Simulation summary

Li2GdZn9 [C2/m] was studied in PBE+U, where its maximum atom-resolved spin moment equals 6.970 μ_B.
Within HSE06, monoclinic WCrN2 [Cm, monoclinic] (-1.5% (001) biaxial strain) is found to have a magnetization M of 0.00 μB/atom.
Within PET-OMat-S (machine-learned potential), orthorhombic PuNa3O4 [Fmmm, orthorhombic] (+3.6% (001) biaxial strain) is found to have a V/N of 14.3 Å³/atom. As measured, unstrained PuNa3O4 (Fmmm) has a volume of 13.32 Å³/atom (298 K, diffraction).
Within PBEsol, trigonal Ac2O3 (actinium sesquioxide) [P-3m1, trigonal] (ε_biax = -3% in the (0001) plane, all other strains zero) is found to have an average electron effective mass of 0.85 mₑ.
monoclinic C14H24Si2 [C2/m, monoclinic] was studied in r2SCAN+rVV10 (remark: doubtful), where its average electron effective mass equals 2.30 mₑ.
Hg3Zn3Se4Te2 [Cm] was studied in HSE06, where its V/N equals 28.2 Å³/atom.
Al4Si2SeS [P1] was studied in PBE0 (remark: doubtful: it includes the strain energy of another functional's geometry), where its energy relative to the ordered I-4 structure equals 41.75 meV/atom.
orthorhombic YTaO4 (yttrium orthotantalate) [Cmc21, orthorhombic] was studied in PBEsol, where its transverse wave speed c_T in a polycrystalline solid equals 3.180 km/s and its Debye temperature Θ_D from the average sound velocity equals 445.3 K.
Within PBEsol, tetragonal ZnK2Cl2Br2 [I4/mmm, tetragonal] (using the K2CdCl2Br2 cell parameters) is found to have an average electron effective mass of 0.47 mₑ.
Within LDA, monoclinic TiCs2F2Br4 [C2/m, monoclinic] is found to have a V/N of 28.3 Å³/atom.
trigonal Ti2Si2MoC5 [P3m1, trigonal] (12% unlike-species pairs, P3m1 ordering) was studied in PBEsol, where its formation enthalpy equals 0.06 eV per atom.
A nanosheet of UNI was studied in r2SCAN, where its maximum atom-resolved spin moment equals 1.627 μ_B.
Within HSE06+D3(BJ), tetragonal Bi4Ge3O12 (bismuth orthogermanate) [I4/mmm, tetragonal] (uniaxial [110] strain of +4.5%) is found to have a theoretical E_gap of 2.27 eV. In the lab, unstrained Bi4Ge3O12 (eulytite, I-43d) shows a band gap of 4.1 eV (298 K, approximate value).
cubic InCaF6 [Fm-3m, cubic] (+1.5% (001) biaxial strain) was studied in MACE-MPA-0 (machine-learned potential), where its V/N equals 22.8 Å³/atom.
orthorhombic In2Ce2La [Imm2, orthorhombic] (uniaxial [100] strain of -0.8%) was studied in r2SCAN, where its magnetization M equals 0.38 μB/atom.
monoclinic CuTa6C3S6 [C2/m, monoclinic] was studied in LDA, where its electronic density of states near the Fermi level (within about 0.4 eV) equals 0.272 states/eV per atom.